Calculated properties

1. Sc2RuBiO6 in R3, -1.5% biaxial strain in the (0001) plane: PBEsol calculated VBM–CBM gap 0.0 eV
2. alpha-GeS in Pnma: PBEsol volumetric mass density 4.442 g/cm3, mean NN distance 2.444 Å, length of lattice vector a 10.32 Å, b 3.670 Å, lattice parameter c 4.131 Å, S-site bond length averaged over the 6 nearest neighbours 2.801 Å [expt.: density = 4.2 g/cm³ (orthorhombic, B16 type), a = 10.481, b = 3.646, c = 4.299 Å (diffraction, on the paper's own axes)]
3. HfTi4Se10 in P-3m1, +1.2% biaxial strain in the (0001) plane: PBE+D3(BJ) cell volume per atom 22 Å³/atom
4. GeTi3O8 in Pmmm, #47, on the lattice of GeSn3O8: PBE+U effective mass of electrons 0.36 mₑ
5. Cd4SeTe3 in Pmm2, #25: LDA (remark: doubtful: it includes the strain energy of another functional's geometry) structural energy difference relative to the Pm form -6.09 meV per atom
6. ZrHfGe2O8 in I-4, #82: HSE06@PBE calculated smallest direct gap 6.029 eV
7. SnGeSi2O8 in C2, #5, +3% biaxial strain in the (001) plane, other dimensions held: PBE mean NN distance 1.674 Å, shortest bond length from O to its first coordination sphere 1.635 Å, d_max from O to its first coordination shell 1.758 Å
8. Zr2Si6C5Ge3 in P3m1, #156: rev-vdW-DF2 DOS within ~0.4 eV of EF 0.246 states/eV per atom
9. TiMoTe4 in P4/mmm, #123, +0.75% biaxial strain in the (001) plane: SevenNet-0 (machine-learned potential) cell volume per atom 26 Å³/atom
10. Al3CuNiPt in P3m1, #156, on the lattice of CoNiCuAl3: PBE DOS within ~0.2 eV of EF 0.228 states/eV per atom
11. gallium(III) arsenide: GFN1-xTB (tight binding) cell volume per atom 24 Å³/atom [expt.: volume = 22.59 Å³/atom (diffraction)]
12. TiZrSiGe in Pmm2, #25: PET-MAD-S 1.6 (machine-learned potential) (remark: without LO-TO splitting) ω_max(Γ) 365 cm^-1
13. WMo in Cmmm: PBE (remark: without LO-TO splitting) ω_max(Γ) 242 cm^-1
14. NbN in Fm-3m: RPBE DOS within ~0.2 eV of EF 0.450 states/eV per atom, average Fermi velocity 8.698 10⁵ m/s
15. Ga2TeSe, sheet, +4.5% uniaxial strain along a shortest lattice vector, other dimensions held: PBE softest optical mode frequency at q = 0 (negative if unstable) 46.91 cm^-1
16. SnNiAg2 in P4/nmm, #129, -3% biaxial strain in the (001) plane: PBEsol DOS within ~0.2 eV of EF 0.514 states/eV per atom, direction-averaged in-plane stress σip (positive for tension) -1.637 GPa
17. Fe2Ni2Co in R3m, #160: PBEsol formation enthalpy 0.0 eV per atom
18. gray antimony (Sb), +2.4% uniaxial strain along [0001]: PBEsol E(ε) − E(0) 2.286 meV per atom, uniaxial stress (tension positive) 0.982 GPa
19. Ti2Zr3Hf2N7 in C2/m, #12, -3% uniaxial strain along [001], other dimensions held: PBEsol DOS within ~0.4 eV of EF 0.355 states/eV per atom, E(ε) − E(0) 18.89 meV per atom, uniaxial stress (tension positive) -18.97 GPa
20. Cr3W2Ta3N4 in P4mm, #99, at 6 GPa: r2SCAN DOS within ~0.4 eV of EF 0.338 states/eV per atom
21. Co2CaSrO5 in Pmmm, #47, -2.4% biaxial strain in the (001) plane: LDA+U net magnetization 0.6 μB per atom
22. TaNaSO2 in P4/mmm, #123, +2% biaxial strain in the (110) plane, other dimensions held: LDA E(ε) − E(0) 11.84 meV per atom, direction-averaged in-plane stress σip (positive for tension) 6.338 GPa
23. NiSrO2 in Pnma, #62: PBEsol volumetric mass density 6.016 g/cm3, mean NN distance 2.106 Å, length of lattice vector a 5.474 Å, b 3.410 Å, lattice parameter c 10.55 Å, Ni-site bond length averaged over the 4 nearest neighbours 2.026 Å
24. GeC4Si3 in P3m1, #156, at 10 GPa: HSE06@PBE calculated VBM–CBM gap 2.0 eV